Within r²SCAN+D3(BJ)-ATM, BaCu2TiO3Se in P1, #1 (remark: without LO-TO splitting) is found to have a highest optical phonon frequency at Γ of 711 1/cm.
lanthanum phosphate in I41/a, #88 was studied in HSE06 hybrid DFT, where its V/N equals 12.3 Å³ per atom. When LaPO4 (P21/c) is measured, the volume is 12.74 Å³/atom (diffraction).
Within PET-OMAD-S (machine-learned potential), scandium aluminum nitride (ScAl5N6) in P3m1, #156 (remark: without LO-TO splitting) is found to have a highest optical phonon frequency at Γ of 822 1/cm.
Within HISS, Sc2ZnIn intermetallic in Fm-3m, #225 is found to have a computed band gap of 0.00 eV.
Within SCAN+rVV10, yttrium titanium aluminum carbide (Y2TiAlC) in P4/mmm, #123 (remark: doubtful: the cell and its end members may not have kept one structure) is found to have a mixing energy relative to Y3AlC and Ti3AlC in the Pm-3m structure of 107.0 meV/atom.
Within HSE06 hybrid DFT, strontium calcium tin sulfide (Sr3Ca3SnS8) in R-3m, #166 (-1.5% uniaxial strain along [11-20]) is found to have a computed lowest direct band-gap energy E_dir of 2.046 eV.
CaPd7 intermetallic in Fm-3m, #225 was studied in HSE12 (remark: without LO-TO splitting), where its highest optical phonon frequency at Γ equals 251 1/cm.
sodium barium mercury antimonide (NaBaHgSb) in F-43m, #216 was studied in PBEsol+D3, where its V/N equals 30.6 Å³ per atom.
potassium phosphide (KP3) in I4/mcm, #140 was studied in GGA-PBEsol (remark: doubtful), where its average electronic part of the relative permittivity equals 6.870 and its long-wavelength index of refraction (isotropic average) equals 2.621.
Ag3CuAl2 intermetallic in P3m1, #156 was studied in r²SCAN+SOC, where its V/N equals 15.9 Å³ per atom.
Ca2Ti2SnSiO10 in C2, #5 (+2.25% biaxial strain in the (010) plane, other dimensions held) was studied in rigid-ion Morse (force field) (remark: without LO-TO splitting), where its highest optical phonon frequency at Γ equals 904 1/cm.
Ni2AgCuIn2 intermetallic in P3m1, #156 (-2% biaxial strain in the (11-20) plane) was studied in r2SCAN meta-GGA (remark: doubtful), where its strain energy per atom equals 7.075 meV/atom.
L12 Ni3Fe in Pm-3m (-3% uniaxial strain along [110], other dimensions held) was studied in PBEsol+SOC, where its magnetic moment per atom equals 1.16 μ_B/atom. Measurements on unstrained Fe0.25Ni0.75 (Pm-3m) find a saturation moment per atom of 1.22 μB (single crystal, 300 K, atomically ordered, volume magnetization).
TaRu3RhAl3 intermetallic in Amm2, #38 was studied in optB88-vdW, where its DOS near E_F (about ±0.2 eV) equals 0.300 states/eV per atom.
Within PET-MAD-S 1.6 (machine-learned potential), Ba10CaLa intermetallic in I4/mmm, #139 is found to have a bulk modulus K of 10 GPa.
hafnium zirconium platinum nitride (HfZr3Pt2N2) in P3m1, #156 was studied in mBEEF, where its formation energy per atom equals -1.29 eV atom⁻¹.
Within HSE06 hybrid DFT, A15 trichromium silicide (-3.6% biaxial strain in the (001) plane, other dimensions held) (remark: without LO-TO splitting) is found to have a highest optical phonon frequency at Γ of 515 1/cm.
Within r2SCAN meta-GGA, rubidium potassium thallium bromide (Rb2KTlBr4) in P2/m, #10 (remark: without LO-TO splitting) is found to have a highest optical phonon frequency at Γ of 118 1/cm.
Within GGA-PBEsol, barium magnesium cadmium germanide (Ba2MgCd3Ge4) in C222, #21 (+0.5% biaxial strain in the (001) plane) is found to have a strain energy per atom of 0.408 meV/atom and a mean biaxial stress (tension positive) of 0.431 GPa.
TaSi4C3Ge2 in Cm was studied in GFN1-xTB (tight binding) (remark: doubtful: it relaxed to a cell whose proportions differ from the given one's by over 8%), where its DOS near E_F (about ±0.2 eV) equals 0.503 states/eV per atom.
ZrSSe in P21/m, #11 was studied in rVV10 (remark: without LO-TO splitting), where its highest optical phonon frequency at Γ equals 301 1/cm.
Within GGA-PBEsol, CuAuCdSnTe4 in I-4, #82 is found to have a softest optical mode frequency at q = 0 (negative if unstable) of 28.48 1/cm.
Ba3SrCl4Br4 in I4mm was studied in r2SCAN meta-GGA, where its V/N equals 34.5 Å³ per atom.
Within optB88-vdW, Na2CaHfTe4 in P2/m (-2.4% biaxial strain in the (001) plane) is found to have a V/N of 29.7 Å³ per atom.
barium gold titanium telluride (BaAu2TiTe4) in I222, #23 was studied in r2SCAN meta-GGA, where its density equals 6.655 g/cm3, its average nearest-neighbour interatomic distance equals 2.753 Å, its cell length a equals 6.918 Å, its b lattice parameter equals 8.742 Å, its lattice constant c equals 8.990 Å and its average of the 4 shortest interatomic distances from the Ti site equals 2.642 Å.
Within EV93, GaBP2 in P-4m2, #115 (remark: doubtful) is found to have an average electronic part of the relative permittivity of 9.918 and a long-wavelength index of refraction (isotropic average) of 3.149.
Within GGA-PBEsol, MgCdSnS3 in P3m1 (+1% biaxial strain in the (11-20) plane) is found to have a V/N of 20.6 Å³ per atom.
GeAs2Te4 in R-3m, #166 (+2.4% biaxial strain in the (0001) plane, other dimensions held) was studied in DFT-LDA, where its softest optical mode frequency at q = 0 (negative if unstable) equals -61.95 1/cm.
Within GGA-PBEsol, LaCuGa2Al4 in P4/mmm is found to have an elastic stiffness coefficient c33 of 159.5 GPa, an elastic stiffness coefficient c44 of 68.37 GPa, a Poisson's ratio (Voigt–Reuss–Hill average) of 0.261, a longitudinal sound velocity v_l (polycrystalline) of 5.489 km/s, an isotropic aggregate V_S of 3.121 km/s and a Debye temperature derived from elastic moduli of 392.6 K.
Mn2W in C2/m was studied in GGA-PBEsol, where its V/N equals 12.5 Å³ per atom.
zinc-blende GaSb in F-43m (-1.5% biaxial strain in the (110) plane) was studied in GGA-PBEsol, where its V/N equals 27.9 Å³ per atom.
Within GGA-PBEsol, NbNi6Sn intermetallic in P4/mmm, #123 is found to have a DOS near E_F (about ±0.2 eV) of 0.603 states/eV per atom, a polycrystalline shear modulus in the Voigt-Reuss-Hill approximation of 91.88 GPa, a VRH Young's modulus of 240.2 GPa, an elastic stiffness coefficient c11 of 304.0 GPa, an elastic stiffness coefficient c12 of 160.1 GPa and an elastic stiffness coefficient c13 of 163.5 GPa.